Simulation summary

* Cs2SO4 (Pnma): PBE0 lattice constant a 8.384 Å, lattice constant b 6.289 Å, lattice constant c 11.073 Å [experiment: a = 6.26 Å (oP28, on the paper's own axes)]
* tungsten: r²SCANh isotropic shear modulus 178 GPa, isotropic Young's modulus 453 GPa, isotropic Poisson's ratio 0.274, elastic constant C11 588 GPa, elastic constant C12 207 GPa, elastic constant C13 207 GPa [experiment: shear modulus = 152 GPa (single crystal, same in all directions), Young's modulus = 410 GPa (wire), Poisson's ratio = 0.28 (wire), C11 = 501 GPa (cubic, single crystal, 293 K), C12 = 203 GPa (cubic, single crystal, 298 K)]
* TmAu3 (Pmmn): hybrid DFT (HSE06) volume 19.3 Å³ per atom [experiment: volume = 18.83 Å³/atom (diffraction)]
* rock-salt lithium bromide (Fm-3m), on the r2SCAN structure: DFT (PBEsol) (remark: on the structure from r²SCAN) electronic permittivity 3.50 [experiment: electronic permittivity = 3.2 (table mostly at 300 K)]
* cubic GdIn3 (Pm-3m): r²SCANh volume 24.8 Å³ per atom
* tetragonal OsAl2 (I4/mmm): DFT (PBEsol) computed least direct gap 1.23 eV
* Mg3Al2Si3O12 (Ia-3d), on the r2SCAN structure: PBE0 computed least direct gap 7.86 eV [experiment: band gap = 8.7 eV (pyrope, 300 K, normal-incidence specular reflectance)]
* malayaite (CaSnSiO5): r²SCAN+rVV10 energy of formation -2.81 eV per atom